Simulation summary

At the r²SCAN level, WC-type vanadium mononitride shows a plasma energy of 1.6 eV, a root mean square Fermi speed of 0.30 ×10⁶ m/s, a states of both spins at Fermi level of 0.09 per eV per atom, an electron phonon coupling lambda of 0.05, a transport electron phonon coupling of 0.07 and a phonon energy below which half of the transport coupling lies of 64 meV. In the lab, VN (Fm-3m) shows a plasma energy of 8.04 eV (film, 295 K, Drude-Lorentz fit to published optical spectra) and an electron–phonon coupling constant of 0.54 (by McMillan's formula, Coulomb parameter 0.11). At the r²SCAN level, Ca2 Pd1 Zn2 in Immm shows a plasma energy (a) of 5.3 eV, a plasma energy (b) of 5.2 eV and a plasma energy (c) of 3.7 eV. At the r²SCAN level, Si11 Y8 in Imm2 shows a plasma energy (a) of 2.4 eV, a plasma energy (b) of 3.4 eV and a plasma energy (c) of 1.9 eV. According to r²SCAN, Al2 Ba1 Si2 in Cmcm has a plasma energy (a) of 2.5 eV, a plasma energy (b) of 2.4 eV and a plasma energy (c) of 1.8 eV. At the PBEsol level, MnFeB2 in Amm2 shows a plasma energy (carriers by spin, majority) of 2.6 eV, a states at Fermi level (carriers by spin, majority) of 0.16 per eV per atom, an electron phonon coupling lambda (carriers by spin, majority) of 0.24, a transport electron phonon coupling (carriers by spin, majority) of 0.25, a plasma energy (carriers by spin, minority) of 3.4 eV and a states at Fermi level (carriers by spin, minority) of 0.38 per eV per atom. According to PBEsol+SOC, TaMo3 in Immm has a plasma energy of 7.2 eV, a root mean square Fermi speed of 0.83 ×10⁶ m/s, a coupling weighted logarithmic mean phonon energy of 22 meV, a coupling weighted root mean square phonon energy of 24 meV, a lambda times mean square phonon energy of 140 meV² and a phonon energy below which half of lambda lies of 24 meV. At the r²SCAN level, N4 Ta1 Ti3 in Pm3̄m shows a plasma energy of 8.6 eV, a root mean square Fermi speed of 0.81 ×10⁶ m/s, a coupling weighted logarithmic mean phonon energy of 24 meV, a coupling weighted root mean square phonon energy of 33 meV, a lambda times mean square phonon energy of 1300 meV² and a phonon energy below which half of lambda lies of 22 meV. According to r²SCAN, B1 C1 Ni1 Y1 in P4/nmm has a plasma energy of 3.4 eV, a root mean square Fermi speed of 0.58 ×10⁶ m/s, a states of both spins at Fermi level of 0.16 per eV per atom, an electron phonon coupling lambda of 0.19, a transport electron phonon coupling of 0.22 and a phonon energy below which half of the transport coupling lies of 48 meV.